Compound  Space group  Case  Functional  Theoretical smallest direct gap [eV]  experiment
4H-SiC  P63mc  started as P63mc (form 1)  DFT-PBE  3.340  SiC (3C, F-43m): smallest direct gap = 6.0 eV (298 K)
Ge3N4  I-43d, No. 220  under 15 GPa  HSE06@PBE  4.164  -
ordered Hf0.75Ti0.25O2  Cmmm, No. 65  -  SCAN  2.097  -
SnSb2Te4  -  ultrathin sheet, under an in-plane biaxial strain of -0.8%  DFT-HSE06  1.022  -
ordered Mg0.5Cd0.5Se  P3m1, No. 156  -  HSE06@PBE  2.337  -
PbHgTe2  P3m1, No. 156  -  DFT-PBE  0.423  -
calcite-type InBO3  -  biaxially strained by -1.5% in the (0001) plane  DFT-PBEsol  3.420  -
KNaH2  P4/mmm  +4.5% shear strain between [110] and [001]  HSE06@PBE  3.718  -
SnGeSi2O8  Pm, No. 6  (001)-plane biaxial strain: +1.5%, cell clamped out of plane  r2SCAN+D3(BJ)-ATM  2.884  -
CdPbO2  -  ultrathin sheet, under an in-plane biaxial strain of -2%  HSE03  3.537  -
ordered WSe0.5Te1.5  P3m1, No. 156  biaxially strained by +1.2% in the (0001) plane  HSEsol  1.050  -
BeGeP2  I-42d  -1.5% uniaxial strain along [001]  SCAN  1.344  -
K4SbNbO6  P3, No. 143  -  HSEsol  3.951  -
ordered Na0.5Li0.5S  P3m1, No. 156  biaxially strained by +1.5% in the (0001) plane  GW (G0W0 from PBE)  2.863  -
ordered Mo0.5W0.5Se2  P-6m2, No. 187  -  PBE+D3(BJ)  1.325  Mo0.5W0.5Se2 (alloy, P63/mmc): smallest direct gap = 1.56 eV (optical absorption at room temperature)
Pb2SnTiO6  P4/mmm, No. 123  -  PBE0  3.773  -
La2ScAlO6  C2/m, No. 12  -  DFT-HSE06  5.541  -
ZrSnC2  P-4m2, No. 115  -  WC  0.561  -
ordered Sn0.25Si0.75O2  C2/m, No. 12  -  LDA (VWN)  3.403  -
Si2N2O  Cmc21  -  BLYP+D3  5.095  -
CdCl2  R-3m, No. 166  uniaxially strained by -0.75% along [1-100]  HSE06@PBE  4.927  unstrained CdCl2 (R-3m): band gap = 6.4 eV (single crystal, near-normal-incidence reflectance)
CuGaSeTe  I212121  +2% biaxial strain in the (001) plane  HSE06+D3(BJ)-ATM  1.217  CuGaSeTe (I-42d): band gap = 1.5 eV (film, optical transmittance and reflectance)
SiO2  Pna2_1, No. 33  uniaxially strained by +3.6% along [001]  PBE+D3(BJ)  5.626  unstrained SiO2 (P42/mnm): optical gap = 8.75 eV (single crystal, 290 K, optical absorption threshold)
CsKHfF6  P3m1, No. 156  cell parameters taken from CsRbHfF6  DFT-PBEsol  7.168  -